Calculated properties

At the RS-DDH level, ordered Ba₀.₅Ca₀.₅F₂ (Cmcm, orthorhombic) shows a calculated lowest direct bandgap of 10.77 eV.
At the DD-r2SCANH level, ZnO (+1.6% biaxial strain parallel to (10-10), zero out-of-plane strain) shows a calculated lowest direct bandgap of 2.578 eV. In the lab, unstrained ZnO (P63mc) shows a band gap of 3.2 eV (bulk).
According to HISS, CaO₂ (Immm, orthorhombic) has a calculated lowest direct bandgap of 5.973 eV.
At the evGW0@r2SCAN level, Zr₂TiSiO₈ (C222, orthorhombic) shows a calculated lowest direct bandgap of 5.029 eV.
At the DD-r2SCANH level, F (C2/m, monoclinic) (under 3 GPa) shows a calculated lowest direct bandgap of 10.53 eV.
According to DFT-HSE06, chalcopyrite ZnSnP₂ (I-42d, tetragonal) (+2.4% biaxial strain parallel to (100), zero out-of-plane strain) has a calculated lowest direct bandgap of 1.330 eV. As measured, unstrained ZnSnP2 (I-42d) has a band gap of 1.45 eV (298 K).
According to r2SCAN50+SOC, TiSiO4 (C2221) (on the lattice of SnSiO4) has a calculated lowest direct bandgap of 9.972 eV.
According to DFT-HSE06, ordered Si₀.₅Ge₀.₅ (Fmmm, orthorhombic) (-1.5% biaxial strain parallel to (001), zero out-of-plane strain) has a calculated lowest direct bandgap of 0.740 eV.
According to GLLB-SC, Ba2OTe (P4/nmm) (+1.5% shear strain between [001] and [100]) has a calculated lowest direct bandgap of 3.821 eV. In experiments on unstrained Ba2OTe (P4/nmm), the band gap is 2.93 eV (single crystal, optical absorption edge).
At the DFT-HSE06 level, Cd3HgTe4 (R3m) shows a calculated lowest direct bandgap of 0.914 eV. Experimentally, Cd0.75Hg0.25Te (alloy, F-43m) has an optical gap of 1.03 eV (film, electrodeposited, annealed at 300 C, optical absorption).
At the PBEsol+D3(BJ) level, Ga₄AsPSb₂ (I-4, tetragonal) (under uniaxial strain of +1.5% in the [100] direction) shows a calculated lowest direct bandgap of 0.288 eV.
According to DFT-HSE06, Si₇C (I-42m, tetragonal) (under 10 GPa) has a calculated lowest direct bandgap of 0.875 eV.
At the DFT-HSE06 level, BaSr₄N₂Se₂ (C2/m, monoclinic) (same cell size and shape as BaSr₄N₂S₂) shows a calculated lowest direct bandgap of 1.746 eV.
According to DFT-r2SCAN, Cd₃Mg₂SeTe₄ (R3m, rhombohedral) has a calculated lowest direct bandgap of 1.242 eV.
At the DFT-PBEsol level, Cd₃In₃P₃Se₂S (Cm, monoclinic) (under 0.5 GPa) shows a calculated lowest direct bandgap of 0.577 eV.
At the PBEsol+D3(BJ) level, MgZn₆O₇ (R3m, rhombohedral) shows a calculated lowest direct bandgap of 0.998 eV.